Relaxed structures from a DFT study of interstitial Cu in Ga2O3 (R-3c)

They can include metastable forms, forms that only their symmetry keeps from distorting, and reference structures, such as a clean host or a free molecule. Many lattices were held, and may come from another functional.

A supercell with the defect (1 Cu, 32 Ga and 48 O atoms, charge +1), relaxed in r2SCAN:
81
Lattice="-4.9964 -8.6539 0 -9.9927 0 0 -4.9964 -2.8846 -8.9768" pbc="T T T"
Ga -14.952 -8.675 -8.673
Ga -10.03 -8.672 -8.672
Ga -12.49 -4.326 -8.683
Ga -7.492 -4.282 -8.672
O -13.994 -10.112 -7.855
O -8.997 -10.082 -7.864
O -11.753 -8.782 -7.853
O -14.249 -7.074 -7.863
O -11.514 -5.768 -7.858
O -9.228 -4.471 -7.863
O -14.227 -4.449 -7.858
O -11.73 -2.757 -7.857
O -6.727 -2.733 -7.854
O -16.684 -8.793 -7.801
O -9.268 -7.109 -7.803
O -6.522 -5.726 -7.806
Ga -12.501 -7.214 -7.038
Ga -9.983 -2.89 -7.038
Ga -4.994 -2.872 -7.038
Ga -7.495 -7.212 -6.734
Ga -17.472 -10.103 -6.439
Ga -12.49 -10.095 -6.43
Ga -14.99 -5.753 -6.44
Ga -10.005 -5.777 -6.439
O -15.736 -10.226 -5.609
O -10.746 -10.222 -5.616
O -13.255 -8.525 -5.615
O -10.979 -7.219 -5.608
O -13.249 -5.912 -5.642
O -10.74 -4.192 -5.642
O -5.761 -4.19 -5.61
O -13.483 -2.877 -5.641
O -8.474 -2.888 -5.615
O -8.237 -8.555 -5.542
O -15.955 -7.182 -5.54
O -8.285 -5.9 -5.541
Ga -12.491 -4.327 -4.927
Ga -14.979 -8.663 -4.77
Ga -10.006 -8.657 -4.769
Ga -7.491 -4.312 -4.769
Ga -12.494 -7.224 -4.207
Ga -9.979 -2.879 -4.207
Ga -5.006 -2.873 -4.207
Ga -7.494 -7.209 -4.049
O -11.511 -8.648 -3.362
O -14.224 -7.346 -3.366
O -11.7 -5.636 -3.435
O -4.03 -4.354 -3.436
O -9.005 -4.317 -3.368
O -11.748 -2.981 -3.434
O -6.729 -3.011 -3.361
O -9.238 -1.314 -3.361
O -4.249 -1.31 -3.367
O -6.501 -8.659 -3.336
O -9.244 -7.343 -3.334
O -6.736 -5.624 -3.334
Ga -9.98 -5.759 -2.537
Ga -4.995 -5.783 -2.536
Ga -7.494 -1.441 -2.546
Ga -2.512 -1.433 -2.537
Ga -12.49 -4.323 -2.242
Ga -14.99 -8.664 -1.938
Ga -10.001 -8.646 -1.938
Ga -7.483 -4.322 -1.938
O -13.462 -5.81 -1.171
O -10.717 -4.427 -1.174
O -3.3 -2.743 -1.175
O -13.257 -8.804 -1.123
O -8.254 -8.779 -1.119
O -10.756 -7.065 -1.113
O -5.757 -7.087 -1.119
O -8.471 -5.768 -1.118
O -5.735 -4.462 -1.113
O -8.231 -2.754 -1.123
O -10.988 -1.454 -1.112
O -5.99 -1.424 -1.121
Ga -12.492 -7.255 -0.304
Ga -7.494 -7.211 -0.293
Ga -9.954 -2.864 -0.304
Ga -5.032 -2.861 -0.303
Cu -12.489 -4.327 0.001

A supercell with the defect (1 Cu, 64 Ga and 96 O atoms, charge +1), relaxed in r2SCAN:
161
Lattice="9.9927 -5.7693 -4.4884 0 11.5386 -4.4884 9.9927 5.7693 4.4884" pbc="T T T"
O 8.262 5.916 -7.852
Ga 9.999 5.776 -7.023
Ga 10.01 2.902 -6.432
Ga 7.496 7.208 -6.436
Ga 12.491 7.213 -6.436
O 9.238 -1.572 -5.602
O 11.736 2.752 -5.613
O 9.233 4.46 -5.602
O 14.224 4.452 -5.609
O 6.512 5.766 -5.616
O 11.508 5.77 -5.612
O 4.242 7.08 -5.611
O 9.235 7.081 -5.608
O 14.241 7.075 -5.607
O 6.737 8.779 -5.613
O 11.736 8.784 -5.609
O 4.013 10.095 -5.606
O 9.01 10.085 -5.612
O 9.029 1.47 -5.546
O 6.703 2.758 -5.546
Ga 10.007 -0.009 -4.769
Ga 7.495 4.344 -4.769
Ga 12.478 4.322 -4.784
Ga 9.996 8.649 -4.784
Ga 4.996 8.65 -4.785
Ga 14.946 8.675 -4.79
Ga 9.996 -2.887 -4.191
Ga 12.497 1.442 -4.192
Ga 14.95 5.742 -4.187
Ga 4.994 5.774 -4.192
Ga 9.994 5.773 -4.191
Ga 2.511 10.101 -4.193
Ga 7.494 10.08 -4.208
Ga 12.481 10.105 -4.193
Ga 17.484 10.144 -4.187
Ga 7.495 1.442 -4.054
O 10.979 -4.325 -3.366
O 8.253 -3.015 -3.371
O 13.252 -3.016 -3.361
O 10.755 -1.315 -3.364
O 13.474 0 -3.369
O 10.76 1.307 -3.364
O 15.746 1.312 -3.364
O 13.25 3.018 -3.368
O 5.98 4.338 -3.364
O 10.976 4.328 -3.371
O 15.982 4.332 -3.369
O 3.253 5.639 -3.368
O 8.253 5.644 -3.364
O 13.23 5.638 -3.363
O 5.755 7.342 -3.368
O 10.747 7.343 -3.365
O 3.482 8.653 -3.364
O 8.477 8.657 -3.361
O 13.466 8.658 -3.368
O 0.766 9.971 -3.368
O 5.756 9.964 -3.375
O 10.75 9.963 -3.364
O 15.747 9.955 -3.37
O 3.254 11.671 -3.364
O 8.286 11.666 -3.431
O 13.25 11.669 -3.365
O 8.485 -0.011 -3.341
O 5.741 1.312 -3.341
O 8.259 3.027 -3.341
O 18.29 5.623 -3.319
O 15.71 7.312 -3.319
O 18.463 8.7 -3.319
Ga 7.486 -1.462 -2.545
Ga 12.496 -1.443 -2.541
Ga 4.985 2.902 -2.545
Ga 10.014 2.886 -2.545
Ga 14.988 2.885 -2.54
Ga 2.499 7.21 -2.54
Ga 7.493 7.216 -2.541
Ga 12.482 7.213 -2.535
Ga 4.98 11.522 -2.545
Ga 10.016 11.532 -2.545
Ga 14.991 11.539 -2.54
Ga 17.487 7.212 -2.248
Ga 7.495 12.981 -2.24
Ga 14.986 0.009 -1.954
Ga 4.991 8.647 -1.954
Ga 12.5 12.98 -1.954
Ga 4.975 -0.002 -1.944
Ga 10.005 -0.018 -1.944
Ga 2.494 4.327 -1.948
Ga 7.504 4.346 -1.944
Ga 12.494 4.331 -1.948
Ga 17.493 4.304 -1.943
Ga 9.991 8.653 -1.948
Ga 14.966 8.66 -1.944
O 6.52 11.492 -1.169
O 9.272 12.881 -1.17
O 6.693 14.57 -1.17
O 13.996 -1.426 -1.126
O 1.739 -0.133 -1.12
O 6.731 -0.142 -1.147
O 11.734 -0.13 -1.117
O 16.729 -0.121 -1.121
O 4.23 1.578 -1.124
O 9.249 1.573 -1.147
O 14.231 1.576 -1.123
O 1.515 2.885 -1.12
O 6.505 2.896 -1.147
O 11.512 2.887 -1.125
O 16.501 2.883 -1.124
O 4.235 4.2 -1.125
O 9.245 4.202 -1.124
O 14.234 4.199 -1.128
O 1.737 5.901 -1.128
O 6.736 5.9 -1.117
O 11.733 5.899 -1.12
O 16.744 5.869 -1.058
O 4.011 7.21 -1.123
O 9.008 7.214 -1.12
O 14.005 7.209 -1.113
O 6.728 8.507 -1.125
O 11.733 8.523 -1.124
O 9.236 10.238 -1.119
O 14.232 10.23 -1.124
O 11.517 11.534 -1.121
O 11.753 14.554 -1.126
O 9 15.861 -1.119
Ga 7.495 1.442 -0.434
Ga 2.493 1.443 -0.296
Ga 12.495 1.444 -0.297
Ga 17.49 1.455 -0.295
Ga 4.994 5.772 -0.297
Ga 9.996 5.774 -0.296
Ga 14.974 5.761 -0.28
Ga 7.498 10.049 -0.301
Ga 12.501 10.088 -0.295
Ga 10.033 14.45 -0.302
Cu 7.495 12.981 0
Ga 4.983 2.893 0.28
Ga 10.008 2.892 0.28
Ga 14.986 2.88 0.296
Ga 7.492 7.199 0.295
Ga 12.488 7.21 0.297
Ga 10.036 11.518 0.301
O 5.961 1.415 1.058
O 10.978 1.445 1.113
O 15.974 1.44 1.12
O 8.239 2.785 1.058
O 13.249 2.755 1.12
O 5.751 4.457 1.113
O 10.748 4.455 1.128
O 15.738 4.452 1.124
O 8.481 5.771 1.124
O 13.47 5.767 1.125
O 10.751 7.078 1.123
O 8.253 8.775 1.121
O 13.248 8.784 1.117
O 10.986 10.08 1.125
O 10.741 13.117 1.119
Ga 7.489 4.35 1.943
Ga 12.489 4.323 1.948
Ga 9.996 8.645 1.954
Ga 9.994 5.769 2.54
O 9.236 7.342 3.364

A supercell with the defect (1 Cu, 32 Ga and 48 O atoms, charge +1), relaxed in HSE06:
81
Lattice="-4.9859 -8.6358 0 -9.9717 0 0 -4.9859 -2.8786 -8.9693" pbc="T T T"
Ga -14.924 -8.66 -8.659
Ga -10.009 -8.652 -8.659
Ga -12.464 -4.318 -8.673
Ga -7.473 -4.276 -8.658
O -8.98 -10.06 -7.861
O -14.219 -7.063 -7.86
O -11.491 -5.757 -7.853
O -9.207 -4.461 -7.86
O -14.197 -4.439 -7.853
O -11.705 -2.753 -7.853
O -13.967 -10.093 -7.848
O -16.649 -8.771 -7.789
O -11.727 -8.762 -7.847
O -9.244 -7.097 -7.791
O -6.512 -5.717 -7.792
O -6.711 -2.73 -7.847
Ga -12.476 -7.2 -7.038
Ga -9.962 -2.887 -7.038
Ga -4.982 -2.866 -7.038
Ga -7.478 -7.198 -6.719
Ga -17.434 -10.081 -6.432
Ga -12.464 -10.075 -6.42
Ga -9.984 -5.769 -6.432
Ga -14.961 -5.741 -6.432
O -15.704 -10.204 -5.604
O -10.725 -10.2 -5.611
O -13.228 -8.51 -5.611
O -10.954 -7.206 -5.603
O -13.223 -5.898 -5.641
O -10.719 -4.188 -5.641
O -5.749 -4.184 -5.604
O -13.451 -2.872 -5.64
O -8.454 -2.884 -5.61
O -8.22 -8.539 -5.536
O -15.919 -7.168 -5.534
O -8.268 -5.887 -5.535
Ga -12.465 -4.319 -4.937
Ga -14.947 -8.646 -4.769
Ga -9.985 -8.641 -4.769
Ga -7.475 -4.304 -4.769
Ga -12.467 -7.21 -4.201
Ga -9.957 -2.874 -4.201
Ga -4.996 -2.868 -4.201
Ga -7.478 -7.195 -4.032
O -11.489 -8.63 -3.359
O -14.193 -7.33 -3.365
O -11.675 -5.627 -3.435
O -8.988 -4.309 -3.366
O -4.023 -4.346 -3.435
O -11.722 -2.975 -3.434
O -6.714 -3.004 -3.358
O -9.218 -1.315 -3.358
O -4.239 -1.31 -3.366
O -6.491 -8.642 -3.329
O -9.223 -7.326 -3.328
O -6.719 -5.616 -3.328
Ga -4.982 -5.773 -2.537
Ga -9.959 -5.746 -2.537
Ga -7.478 -1.439 -2.549
Ga -2.509 -1.433 -2.537
Ga -12.464 -4.316 -2.25
Ga -14.96 -8.648 -1.931
Ga -9.98 -8.628 -1.931
Ga -7.467 -4.315 -1.931
O -13.43 -5.797 -1.177
O -10.698 -4.417 -1.179
O -3.293 -2.744 -1.181
O -13.231 -8.784 -1.123
O -8.238 -8.761 -1.116
O -10.736 -7.053 -1.109
O -5.746 -7.075 -1.117
O -8.451 -5.757 -1.116
O -5.724 -4.451 -1.11
O -8.215 -2.752 -1.123
O -10.962 -1.454 -1.109
O -5.975 -1.422 -1.121
Ga -12.47 -7.239 -0.311
Ga -7.478 -7.197 -0.296
Ga -9.933 -2.863 -0.31
Ga -5.019 -2.854 -0.31
Cu -2.492 -4.318 0
